Calculated properties

tetragonal TiWGe in P4/nmm, no. 129 was studied in HSE06 hybrid DFT (remark: without LO-TO splitting), where its top zone-centre optical mode equals 436 1/cm.

tetragonal ordered Ge0.5Si0.5C in P-4m2, no. 115 ((001) in-plane biaxial strain of +1%) was studied in HSE06 hybrid DFT, where its computed lowest direct bandgap equals 2.612 eV.

Within r2SCAN+rVV10, WSnSSe3 in Pmn21 is found to have a mean atomic volume of 23.2 Å³/atom.

Within LDA (VWN), hexagonal MgNiP in P63/mmc, no. 194 is found to have a N(E) within ~0.2 eV of EF of 0.542 states/eV per atom.

hexagonal ScTaB4 in P6/mmm, no. 191 was studied in HSE06 hybrid DFT, where its computed bandgap energy equals 0.00 eV.

Within r2SCAN+SOC, Ir2Rh in Immm is found to have a N(E) within ~0.2 eV of EF of 0.943 states/eV per atom and a mean Fermi speed of 5.271 10⁵ m/s.

Within ωB97X, MgAu2SnSSe3 in Cm is found to have a mean atomic volume of 27.0 Å³/atom.

hexagonal SrCu3Ag2 in P6/mmm, no. 191 was studied in OFR2, where its E_f equals -0.05 eV/atom.

tetragonal Ti4WCo3 in P4/mmm, no. 123 was studied in LDA+SOC, where its N(E) within ~0.2 eV of EF equals 0.987 states/eV per atom.

Within MACE-MPA-0 (machine-learned potential), Ba3InO5 in I4/mcm is found to have an E_f of -2.23 eV/atom.

Within HSE06+BSE, PdF2-type magnesium fluoride (under an applied pressure of 2 GPa) is found to have an EB of the lowest-lying direct exciton of 1.476 eV, a first bright exciton energy EX of 8.095 eV and an index of refraction at 589 nm (excitons included) of 1.455. Experiment gives MgF2 (P42/mnm) at ambient pressure a refractive index of 1.39 (at 633 nm).

NiO in R-3m (-2.25% uniaxial strain along [11-20], other dimensions held) was studied in SevenNet-l3i5 (machine-learned potential), where its highest Gamma-point phonon wavenumber of the calculated cell equals 407.6 1/cm, its strain-induced change in total energy equals 4.033 meV per atom and its uniaxial stress (tension positive) equals -6.223 GPa.

orthorhombic Sc2TaRu3Si3 in Amm2, no. 38 was studied in mBEEF, where its E_f equals -0.82 eV/atom.

Mg2ZnN2 in I4/mmm (at 16 GPa) was studied in r2SCAN meta-GGA, where its unit-cell edge length a equals 2.996 Å, its c-axis lattice parameter equals 11.86 Å, its volumetric mass density equals 4.428 g/cc, its mean nearest-neighbor separation equals 1.920 Å, its min. Zn–1NN distance equals 1.800 Å and its longest Zn bond length in the first coordination shell equals 1.800 Å.

TaS2 in R-3m (-2.4% biaxial strain in the (0001) plane, other dimensions held) was studied in rVV10 (remark: without LO-TO splitting), where its top zone-centre optical mode equals 371 1/cm. When unstrained TaS2 (2H, P63/mmc) is measured, the highest zone-centre phonon is 404 cm⁻¹ (single crystal, 300 K, Raman spectroscopy).

Within PET-OMat-S (machine-learned potential), tetragonal TaAgAl in P4/nmm, no. 129 is found to have a lowest ω_opt(Γ) (< 0 if imaginary) of 65.41 1/cm.

hexagonal BaCuAs in P-6m2, no. 187 was studied in PET-OMAD-S (machine-learned potential), where its mean atomic volume equals 24.3 Å³/atom.

monoclinic HfS2 (hafnium disulfide) in C2/m, no. 12 was studied in HSE06+D3(BJ), where its mean atomic volume equals 21.5 Å³/atom.

orthorhombic K3F2Br in Immm, no. 71 (+4.5% uniaxial deformation along [100], cell otherwise fixed) was studied in SevenNet-0 (machine-learned potential), where its strain-induced change in total energy equals 4.239 meV per atom and its uniaxial stress (tension positive) equals 1.013 GPa.

trigonal HfVI6 in P-31m, no. 162 was studied in rVV10 (remark: not the ground state; doubtful: the gap is so narrow that the bands may be inverted), where its harmonic mean of the directional hole effective masses equals 1.231 m_0.

monoclinic Zn4TaPN6 in Cm, no. 8 was studied in MACE-MPA-0 (machine-learned potential), where its E_f equals -0.46 eV/atom.

trigonal HfVSi2C4 in P3m1, no. 156 was studied in DFT-LDA (remark: doubtful: it includes the strain energy of another functional's geometry), where its E_f equals -0.03 eV/atom.

ZB indium phosphide ((110) in-plane biaxial strain of +2%) was studied in CHGNet 0.3.0 (machine-learned potential) (remark: without LO-TO splitting), where its top zone-centre optical mode equals 222 1/cm. Experiment gives unstrained InP (zinc blende, F-43m) a highest zone-centre phonon of 305 cm⁻¹ (single crystal, 300 K, Raman scattering).

rhombohedral ordered In0.4Al0.6Sb in R3m, no. 160 was studied in r2SCANh, where its computed lowest direct bandgap equals 1.422 eV.